When YVO4 (I41/amd) is measured, the static permittivity is 11.03 (polycrystal, microwave TE01δ resonator). Calculations on scheelite-type yttrium vanadate [I41/a, #88] with PBEsol yield a static dielectric constant of 16.4.
Calculations on Al2AsIn2Sb3 [C2, #5] with HSE06 yield a volume of 30.2 Å³ per atom.
Calculations on As4CsMg3RbSi [P2, #3] (shear strain of +4.5% between the [010] and [100] directions) with PBEsol yield a theoretical band gap of 1.05 eV.
Calculations on AlCuPdRh [F-43m, #216] with PBEsol yield a volume of 13.1 Å³ per atom.
Calculations on AgAlSrZn2 [Imm2, #44] with r2SCAN yield a volume of 21.1 Å³ per atom.
Calculations on Be4HgSe2Te3 [R3m, #160] with r2SCAN yield a formation energy of -0.44 eV per atom.
Calculations on Fe6SiSn [P4/mmm, #123] with HISS (remark: doubtful) yield a volume of 13.4 Å³ per atom.
Calculations on HgTe3Zn2 [I212121, #24] with r2SCAN yield a formation energy of -0.30 eV per atom.
With r2SCAN, we obtain for BaMgIn3 [I-4m2] a density of 5.694 g/cm³, a mean distance to the nearest neighbour of 3.078 Å, a lattice constant a of 4.839 Å, a lattice constant c of 12.61 Å and a mean distance from the In site to its first shell of neighbours of 2.952 Å.
Calculations on NbS8Ta2Ti [Pmm2, #25] with r2SCAN+rVV10 yield a magnetic moment of 0.22 μB per atom.
Calculations on As3Ba2BiFe2Rh2 [C2, #5] with PBEsol yield a formation energy of -0.56 eV per atom.
Calculations on WMoTiC3 [P-6] with HISS yield a volume of 10.2 Å³ per atom.
Calculations on C5Si4Ti [Imm2, #44] with HSE06 yield a formation energy of -0.22 eV per atom.
Calculations on Sc3FeO [Pm-3m] (-0.5% biaxial strain in the (111) plane) with PBEsol (remark: without LO-TO splitting) yield a highest zone-center phonon of 503 cm⁻¹.
With r2SCAN50, we obtain for BaP3 [C2/m, #12] (biaxial ε∥ = +3%, (100) plane) a theoretical band gap of 3.19 eV.
Calculations on O8PbSe2Tl2 [R-3m, #166] with PBEsol yield an elastic constant C13 of 23.60 GPa, an elastic constant C33 of 50.79 GPa, an elastic constant C44 of 11.09 GPa, a Poisson's ratio (Hill average) of 0.382, a longitudinal speed of sound in a polycrystal of 2.604 km/s and a transverse speed of sound in a polycrystal of 1.136 km/s.
Experiment gives PtSi (Pnma) a volume of 14.79 Å³/atom (diffraction). Calculations on PtSi [Pm-3m, #221] with BLYP yield a volume of 15.7 Å³ per atom.
Calculations on CaPt2SnTi [I-4m2, #119] with PET-MAD-S 1.6 (machine-learned potential) yield an elastic constant C44 of 29.41 GPa, a Poisson's ratio (Hill average) of 0.370, a longitudinal speed of sound in a polycrystal of 4.040 km/s, a transverse speed of sound in a polycrystal of 1.835 km/s and an elastic Debye temperature of 223.8 K.
With HISS, we obtain for LiScSe4Zn2 [I-42m, #121] an elastic constant C33 of 70.75 GPa, an elastic constant C44 of 20.69 GPa, a Poisson's ratio (Hill average) of 0.343, a longitudinal speed of sound in a polycrystal of 4.149 km/s, a transverse speed of sound in a polycrystal of 2.028 km/s and an elastic Debye temperature of 234.2 K.
Calculations on HInOSe [P21/m, #11] with PBE0 yield a theoretical band gap of 2.44 eV.
With r2SCAN+D3(BJ), we obtain for MoSe4W [Cm, #8] (at p = 6 GPa) a volume of 18.7 Å³ per atom.
With r2SCAN, we obtain for GaInSe3 [Cc, #9] an electron effective mass of 0.16 electron masses.
With PET-MAD-S 1.6 (machine-learned potential), we obtain for Au6Cu2Zn [P-1, #2] a volume of 15.9 Å³ per atom.
Calculations on Cs2F6NaZn [Fm-3m, #225] with r2SCAN+D3(BJ) yield a theoretical band gap of 0.00 eV.
Calculations on Ag5Sn [R32, #155] with PBEsol yield a volume of 17.6 Å³ per atom.
With r2SCAN, we obtain for AsMnOSc [P4/nmm, #129] (biaxial ε∥ = +0.5%, (001) plane) (remark: without LO-TO splitting) a highest zone-center phonon of 506 cm⁻¹.
With PET-OMAD-S (machine-learned potential), we obtain for Mg3CdZn4Se8 [P3m1] a shear modulus (Hill average) of 18.72 GPa, a Young's modulus (Hill average) of 50.28 GPa, an elastic constant C11 of 80.05 GPa, an elastic constant C12 of 43.03 GPa, an elastic constant C13 of 34.95 GPa and an elastic constant C33 of 95.71 GPa.
Calculations on Al2N7Sc3Y2 [R-3m, #166] with LAK (remark: doubtful: it includes the strain energy of another functional's geometry) yield a formation energy of -1.66 eV per atom.
Calculations on GaInTi6 [P-6m2, #187] with HSE06 yield a density of states within about 0.2 eV of the Fermi level of 0.383 states/eV per atom.
With r2SCAN+D3(BJ)-ATM, we obtain for O8ScSr2Y3 [Pmn21, #31] (remark: doubtful: it includes the strain energy of another functional's geometry) an energy of mixing from SrY2O4 and SrSc2O4 in the Pnma structure of 8.833 meV/atom.
With PBEsol, we obtain for InGaS2 [I4/mcm] a bulk modulus of 39 GPa.
With MS0, we obtain for 1T-vanadium(IV) telluride [P-3m1, #164] (biaxial ε∥ = -3%, (0001) plane) a density of states within about 0.2 eV of the Fermi level of 0.455 states/eV per atom, a mean Fermi velocity of 3.153 10⁵ m/s, a spin polarisation near the Fermi level of 60.88 % and a largest spin moment on one atom of 1.548 μB.